compound & space group & system & functional & remark & result & experimental value \\
\hline
LaMnSi & P4/nmm & - & the RPA on formation and cohesion (on r2SCAN's orbitals) & from α-Mn & ACFDT-RPA formation energy -0.481 eV per atom & - \\
BaAl4 & I4/mmm & - & PBEsol & - & compression modulus 55 GPa & - \\
MgScCrS4 & Imma & - & r2SCAN & - & volume 20.2 Å^3/atom & - \\
Ba$_{3}$Lu$_{2}$O$_{7}$ & I4/mmm & - & r2SCAN & - & volume 16.7 Å^3/atom & - \\
ZnCoFe$_{4}$O$_{8}$ & F$\bar{4}$3m & - & r2SCAN+U & - & largest local moment 4.01 μB; volume magnetization μ$_{0M}$ 1.31 T; energy change from FM to the most stable non-FM ordering -57 meV per magnetic atom & Co0.5Zn0.5Fe2O4 (alloy, Fd-3m): saturation moment per atom = 0.8286 μB (nanostructure, 4 K, VSM to 10 T) \\
Ti$_{4}$ZnGa$_{5}$ & P4/m & - & r2SCAN & - & density ρ 6.56 g/cm3; energy relative to competing phases 12 meV atom⁻¹; E$_{coh}$ 3.92 eV per atom; electronic density of states at the Fermi level N(E$_{F}$) 0.48 per eV per atom & - \\
Hf$_{2}$Ni & I4/mcm & - & r2SCAN+DMFT at 600 K with a fixed double counting, paramagnetic & - & DMFT-calculated electronic gap of the paramagnet 0.0 eV; m*/m$_{DFT}$ from DMFT 1.03; DMFT electronic specific heat coefficient per formula unit 4.5 mJ/(mol K²); largest unscreened (instantaneous) local moment along one axis within DMFT 1.01 μB; largest PM-state long-lived site magnetic moment along one axis calculated with DMFT 0.03 μB & band gap = 0 eV (C16, a metal, no gap) \\
Ba5OS4 & I4 & (130) surface & r2SCAN & - & surface energy per unit area 0.33 J m⁻² & - \\
Zr4FeRh & I422 & - & r2SCAN & - & largest local moment 2.53 μB; volume magnetization μ$_{0M}$ 0.22 T; absolute value of the spin polarization at E$_{F}$ 3 %; energy change from FM to the most stable non-FM ordering 17 meV per magnetic atom & - \\
NbFe$_{6}$Ge$_{6}$ & P6/mmm & - & r2SCAN & - & volume 13.6 Å^3/atom & volume = 13.40 Å³/atom (diffraction) \\
CuPN2 & I-42d & - & r2SCAN+rVV10 & - & density ρ 5.37 g/cm3; energy relative to competing phases -20 meV atom⁻¹; E$_{coh}$ 4.64 eV per atom & - \\
5H-BaVO$_{3}$ & - & - & r2SCAN & - & magnetic moment per atom 0.00 Bohr magnetons per atom & - \\